First-principles data

r²SCAN run on monoclinic RuZrBa2O6 (space group C2/m, #12) (remark: doubtful: it includes the strain energy of another functional's geometry) finished: ΔEf = -2.71 eV atom⁻¹
GGA-PBE run on hexagonal Al6NiRu (space group P-6m2, #187), neutral Al vacancy defect (next to 3 Ru), 32-atom cell, from the pure elements (remark: doubtful: it includes the strain energy of another functional's geometry) finished: ΔEf = 0.99 eV
PET-OMat-S (machine-learned potential) run on orthorhombic MoWSi4 (space group Cmmm, #65) finished: ΔEf = -0.41 eV atom⁻¹
PET-OMat-S (machine-learned potential) run on orthorhombic CoZrH3 (space group Cmcm, #63), (0 1 0) face, 15.4 Å film finished: surface energy γ = 1.83 J/m^2
WC run on trigonal In2BAs3 (space group P3m1, #156), under +3% of biaxial strain in the (0001) plane (on the ordered crystal's own axes) finished: mean density of states in a window of roughly ±0.4 eV centred on EF = 0.076 states/eV per atom
GGA-PBEsol run on tetragonal Ir2BaP2 (space group I4/mmm, #139), Se atom occupying a P lattice site, 1 in 10 finished: unit-cell edge length a = 3.955 Å, unit-cell edge length c = 12.61 Å, doped-site bond distance d_avg, averaged over the 4 nearest neighbours = 2.748 Å, volume change per atom = 1.156 %
PBE+D3 run on chalcopyrite SnZnP2, (1 1 0) face, 7.9 Å film finished: E_vac − E_VBM = 5.15 eV; vs measured: SnZnP2 (I-42d): ionisation energy 5.2 eV
PBE+D3(BJ) run on wurtzite CdSe (space group P63mc), (10-10) surface, 11.4 Å film (remark: doubtful: it includes the strain energy of another functional's geometry) finished: surface energy γ = 0.48 J/m^2
r²SCAN run on 4H-NbSe2 (space group P-6m2), sheet, 3 layers finished: mean density of states in a window of roughly ±0.2 eV centred on EF = 0.840 states/eV per atom
HSE run on monoclinic SnHfS2Se2 (space group Pm, #6), 2D slab, 1 layer (remark: doubtful) finished: E_vac − E_VBM = 6.24 eV
rev-vdW-DF2 run on orthorhombic PbSe (space group Cmcm, #63) finished: V/N = 28.7 Å³/atom; vs measured: PbSe (Fm-3m): volume 28.45 Å³/atom (120 K, diffraction)
GGA-PBE run on orthorhombic WMoCr2N4 (space group Fmm2, #42) (remark: doubtful) finished: V/N = 9.2 Å³/atom